Calculated properties

| Compound | Symmetry | Case | Functional | Remark | Result | measured |
|---|---|---|---|---|---|---|
| monoclinic Sc$_{2}$GeSiO$_{7}$ | No. 8 | (010) plane strained biaxially by +0.8% | GGA-PBE | - | m$_{e}$* 2.44 mₑ | - |
| rhombohedral NaCrSe$_{2}$ | No. 166 | - | GGA-PBEsol | - | lowest zone-centre optic mode frequency (negative when imaginary) 125.5 1/cm | - |
| orthorhombic TiTaNiAl$_{9}$ | No. 42 | in the unit cell of TiTaNbAl$_{9}$ | GGA-PBEsol | - | DOS within ~0.4 eV of E$_{F}$ 0.510 states/eV per atom | - |
| monoclinic MnSe$_{2}$O$_{6}$ | No. 14 | [001] axis strained uniaxially by +3% | PET-OMat-S (machine-learned potential) | - | average volume per atom 15 A^3/atom | - |
| Sn4SSe7 | C2 | on the lattice of Ge4SSe7 | r²SCAN | - | average nearest-neighbor distance 2.490 angstrom; mean distance d$_{avg}$ of the 4 nearest atoms from the Sn site 2.505 angstrom | - |
| rhombohedral Pt$_{3}$NiAl$_{4}$ | No. 146 | under uniaxial strain of +3% in the [11$\bar{2}$0] direction, other dimensions fixed | EAM (force field) | - | E$_{strain}$ 5.235 meV per atom; applied uniaxial stress (σ > 0 for tension) 3.468 GPa | - |
| monoclinic WO3 | P21/c | +0.8% uniaxial strain along [001] | GGA-PBE | doubtful: the cells may differ in a second way, such as a distortion that only some of them made, so their differences needn't come from the stated change | m$_{e}$* 0.39 mₑ | unstrained WO3 (P21/c): electron mass = 0.9 m_e (298 K, approximate value) |
| rhombohedral ordered Hf$_{0.4}$Ti$_{0.6}$O$_{2}$ | No. 166 | - | GGA-PBE | - | m$_{e}$* 1.66 mₑ | - |
| trigonal Cr$_{3}$TaCN$_{3}$ | No. 156 | [0001] axis strained uniaxially by -0.8% | GGA-PBEsol | - | average Poisson strain 0.202 % | - |
| orthorhombic Si$_{3}$Ge$_{2}$Sn | No. 44 | (001) plane strained biaxially by +1.2% | r²SCAN | - | E$_{strain}$ 2.768 meV per atom; mean biaxial stress (tension positive) 1.650 GPa | - |
| MgCdZnTe3 | P3m1 | - | GGA-PBEsol | - | formation enthalpy -0.4 eV per atom | - |
| monoclinic ordered PtGe$_{0.25}$Si$_{0.75}$ | No. 6 | - | GGA-PBEsol | - | length of lattice vector a 5.630 angstrom; unit-cell parameter b 3.619 angstrom; cell length c 5.978 angstrom; crystal density 12.78 g cm⁻³; average nearest-neighbor distance 2.431 angstrom; β angle of the conventional unit cell 90.14 deg | - |
| tetragonal Sr$_{2}$SnPbO$_{6}$ | No. 123 | - | GGA-PBE | - | density of states at the Fermi level 0.044 states/eV per atom | - |
| orthorhombic FeCoPtNi | No. 47 | [010] axis strained uniaxially by -1.5% | GGA-PBEsol | - | net magnetic moment μ 1.4 μ_B/atom | unstrained FeCoPtNi (alloy, Fm-3m): saturation moment per atom = 1.452 μB (50 K, isothermal magnetization) |
| trigonal TiWCN | No. 143 | - | PET-OMat-S (machine-learned potential) | - | bulk modulus B$_{0}$ 253 GPa | - |
| Cd3Zn3TeS2Se3 | P31m | - | DFT-LDA | - | hole conductivity effective mass (directional harmonic mean) 0.261 mₑ | - |
| tetragonal Al$_{2}$PN | No. 115 | - | GGA-PBE | - | formation enthalpy -0.7 eV per atom | - |
| GaI3 | - | sheet, on the lattice of InI3 | r²SCAN | - | calculated lowest direct bandgap 1.942 eV | - |
| AlBN2 | Cm | at 12 GPa | HSE06@PBE | - | calculated lowest direct bandgap 3.876 eV | - |
| Al3N2P | Imm2 | - | DFT-LDA | - | lowest zone-centre optic mode frequency (negative when imaginary) 182.3 1/cm | - |
| A-site-ordered perovskite BaLaCo$_{2}$O$_{6}$ | No. 123 | - | GGA-PBE | - | formation enthalpy -1.9 eV per atom | - |
| ZrS$_{2}$ | - | freestanding sheet, +1.5% uniaxial strain along the shortest lattice vector, other dimensions fixed | WC | - | EA 5.3 eV | - |
| monoclinic Li$_{2}$FeO$_{3}$ | No. 12 | (001) plane strained biaxially by +1% | vdW-DF | doubtful: the average over energy may be far from the value at the Fermi level itself, and can even change the other way | degree of spin polarisation around E$_{F}$ -99.80 % | - |
| cubic RuSi$_{2}$ | No. 225 | in the unit cell of CoSi$_{2}$ | r²SCAN | - | lowest zone-centre optic mode frequency (negative when imaginary) 388.2 1/cm | - |